Cu2InAlO4 (P2/m), +1.5% uniaxial strain along [010], other dimensions held by PBE => calculated E_g (direct) 1.001 eV
lanthanum bismuth iron oxide (LaBiFe₂O₆) (R32), -1.6% (0001) biaxial strain by PBEsol => net magnetization 0.58 μ_B/atom
L11 NiCu by PBEsol => mean atomic volume 10.8 Å3/atom
potassium scandium hafnium selenide (KScHf₂Se₆) (Amm2) by PBEsol => mean atomic volume 27.7 Å3/atom
CuAu-ordered GaAlN2 (P-4m2), +2% biaxial strain in the (001) plane, other dimensions held by PBE => lowest ω_opt(Γ) (< 0 if imaginary) 249.8 cm⁻¹
WMoO6 (P4/mmm), at 10 GPa by PBE (remark: doubtful) => density of states N(E) averaged over approximately E_F ± 0.2 eV 0.056 states/eV per atom
nickel phosphorus trisulfide (NiPS₃), freestanding sheet by r2SCAN (remark: doubtful) => density of states N(E) averaged over approximately E_F ± 0.2 eV 0.614 states/eV per atom
aluminum arsenide (AlAs) (Cmcm) by PBE (remark: doubtful) => density of states N(E) averaged over approximately E_F ± 0.4 eV 0.381 states/eV per atom, energy difference ΔE with respect to the zincblende phase 281.9 meV atom⁻¹
H₃TeCCl₃ (P2₁/c), [010] axis strained uniaxially by +1% by PET-MAD-S 1.6+D3(BJ) (machine-learned potential) => mean atomic volume 18.9 Å3/atom; vs measured: unstrained H3TeCCl3 (P21/c): volume = 18.84 Å³/atom (diffraction)
hcp Ni (P63/mmc), -2.4% biaxial strain in the (11-20) plane by PW91 (remark: without LO-TO splitting) => highest-frequency Γ mode without LO–TO splitting 292 cm⁻¹
La2FeAlO6 (P4/mmm) by PET-OMat-S (machine-learned potential) => mean atomic volume 11.3 Å3/atom
InGa₄P₃As₂ (R3m) by PET-OMAD-S (machine-learned potential) => mean atomic volume 22.2 Å3/atom
scandium lead tantalum oxide (ScPb₂TaO₆) (Amm2), [001] axis strained uniaxially by +0.5% by r2SCAN+rVV10 => mean atomic volume 13.7 Å3/atom
Ge2HfSnO6 (I4mm), at 6 GPa by r2SCAN => electron effective mass 0.48 mₑ
3R-tantalum diselenide, initial symmetry R3m, configuration 1 by LDA => density of states N(E) averaged over approximately E_F ± 0.2 eV 0.799 states/eV per atom, Fermi-surface average of v_F 2.743 10⁵ m/s
tetragonal rutile tin dioxide, under uniaxial strain of +1.5% in the [001] direction, other dimensions fixed by PBE (remark: without LO-TO splitting) => highest-frequency Γ mode without LO–TO splitting 691 cm⁻¹; vs measured: unstrained SnO2 (rutile (cassiterite), P42/mnm): highest zone-centre phonon = 773 cm⁻¹ (Raman)
B2 ScPt by MACE-MPA-0 (machine-learned potential) => mean atomic volume 17.9 Å3/atom; vs measured: volume = 17.45 Å³/atom (diffraction)
intermetallic ZrCo₂Sn (Fm3̄m), constrained to the TiCo₂Sn lattice by MACE-MPA-0 (machine-learned potential) => polycrystalline longitudinal sound velocity 6.212 km s⁻¹, transverse sound velocity v_t of the polycrystalline aggregate 3.015 km s⁻¹, θ_D from elastic constants 419.7 K
HfRh3 (Pm-3m), -3.6% biaxial strain in the (001) plane by PBEsol => density of states N(E) averaged over approximately E_F ± 0.2 eV 0.872 states/eV per atom, Fermi-surface average of v_F 4.486 10⁵ m/s, E_strain 48.18 meV atom⁻¹, average of the two in-plane principal stresses (tension taken as positive) -15.22 GPa
lithium calcium silicide (Li₂CaSi) (P4/mmm), 67% unlike-species pairs, P4/mmm ordering by PBE => density of states N(E) averaged over approximately E_F ± 0.4 eV 0.712 states/eV per atom, energy difference ΔE with respect to the Fm3̄m ordered configuration 250.7 meV atom⁻¹
intermetallic Au₂CuInSn₄ (P2/m) by LAK => calculated E_gap 0.00 eV
ordered CdSe₀.₅Te₀.₅ (P3m1), +1.5% (0001) biaxial strain by bond-order (force field) => mean atomic volume 31.2 Å3/atom
SiZrO4 (I-4m2), -3.6% biaxial strain in the (001) plane, other dimensions held by PBE => E_strain 44.69 meV atom⁻¹, average of the two in-plane principal stresses (tension taken as positive) -18.18 GPa
Mo3WS5Se3 (P3m1) by PBE+D3(BJ) => unit cell dimension a 3.196 Å, c lattice constant 24.65 Å, ρ 6.619 g cm⁻³, mean nearest-neighbor separation 2.434 Å, minimum first-shell distance around Mo 2.400 Å, longest Mo–X distance (X = first-shell neighbor) 2.522 Å